DFT results

formula	space group	system	lab value	functional	remark	top optical phonon [cm-1]
tetragonal CuGa2PS2	I-4m2, No. 119	-	-	PBEsol	without LO-TO splitting	374
monoclinic Pb2BiNbO6	C2/m, No. 12	-	-	MACE-MPA-0 (machine-learned potential)	without LO-TO splitting	676
Li2InAlS2TeSe	P1	-	-	PET-MAD-S 1.6 (machine-learned potential)	without LO-TO splitting	448
triclinic AgAu3In	P-1, No. 2	-	-	PET-OMat-S (machine-learned potential)	without LO-TO splitting	152
rhombohedral KNbO3	-	+2% isotropic strain within the (10-10) plane	unstrained KNbO3 (R3m): highest zone-centre phonon 600 cm⁻¹ (A1(TO) frequency)	PBEsol	without LO-TO splitting	599
tetragonal Na2CdGeS4	I-42m, No. 121	-	-	PBEsol	without LO-TO splitting	389
monoclinic Ba3In2Ge4	C2/m, No. 12	-	-	PET-OMAD-S (machine-learned potential)	without LO-TO splitting	189
CuAg2In2	P-3m1	-	-	MACE-MPA-0 (machine-learned potential)	without LO-TO splitting	150
cubic AuGeSb	F-43m, No. 216	-	-	optB88-vdW	without LO-TO splitting	112
orthorhombic PdSiS	Pca21, No. 29	-	-	MACE-MPA-0 (machine-learned potential)	without LO-TO splitting	336
orthorhombic Hf2Ir3Ni3	Pmmm, No. 47	-	-	MACE-MPA-0 (machine-learned potential)	without LO-TO splitting	208
Mo2CoNi2Si4	P3m1	-	-	PET-OMat-S (machine-learned potential)	without LO-TO splitting	370
1T-HfS2	P-3m1	-	highest zone-centre phonon 337.4 cm⁻¹ (1T, single crystal, 300 K, Raman scattering)	rev-vdW-DF2	without LO-TO splitting	328
UNi2Si2	P4/nmm	-	-	PBEsol	without LO-TO splitting	403
orthorhombic AlMoIrRh	Pmmm, No. 47	-	-	PBEsol	without LO-TO splitting	318
tetragonal Sc2MnCuC	P4/mmm, No. 123	-	-	PBEsol	not the ground state; doubtful; without LO-TO splitting	809
tetragonal AlRuNi2C	P4/mmm, No. 123	-	-	PET-OMat-S (machine-learned potential)	without LO-TO splitting	611
monoclinic Y4Li4Se3STe4	Pm, No. 6	-	-	PET-MAD-S 1.6 (machine-learned potential)	without LO-TO splitting	337
TiW3C2N2	P3m1	-	-	PET-OMat-S (machine-learned potential)	without LO-TO splitting	707
tetragonal Ag2Hg2TiS4	I-42m, No. 121	-	-	PBEsol	without LO-TO splitting	374
cubic KAg3HfTe4	P-43m, No. 215	-	-	LDA	without LO-TO splitting	221
monoclinic ZrW2TiC4	C2/m, No. 12	-	-	PET-OMAD-S (machine-learned potential)	without LO-TO splitting	741
trigonal HfZr3Sb2As2	P3m1, No. 156	-	-	SevenNet-0 (machine-learned potential)	without LO-TO splitting	192
trigonal Cd5SnS5Se	P3m1, No. 156	-	-	MACE-MPA-0 (machine-learned potential)	without LO-TO splitting	244
tetragonal Ti2FeRuCo2Al2	P-4m2, No. 115	-	-	r2SCAN	without LO-TO splitting	433
monoclinic Ag2AuIn4	C2/m, No. 12	-	-	SevenNet-l3i5 (machine-learned potential)	doubtful: it relaxed to a cell whose proportions differ from the given one's by over 8%; without LO-TO splitting	131
tetragonal Ti3ZrO8	P-42m, No. 111	-	-	PBEsol	doubtful; without LO-TO splitting	768
hexagonal Ni3CuInBi	P-6m2, No. 187	-	-	HSE06	without LO-TO splitting	216
monoclinic InCrGaF6	C2, No. 5	-	-	HISS	without LO-TO splitting	538
orthorhombic Al5SeS4	Immm, No. 71	-	-	PET-OMAD-S (machine-learned potential)	without LO-TO splitting	282
cubic Ca3HgO	Pm-3m, No. 221	-	-	optB86b-vdW	without LO-TO splitting	280
tetragonal Li3MgIn4	P-4m2, No. 115	-	-	PET-OMAD-S (machine-learned potential)	without LO-TO splitting	316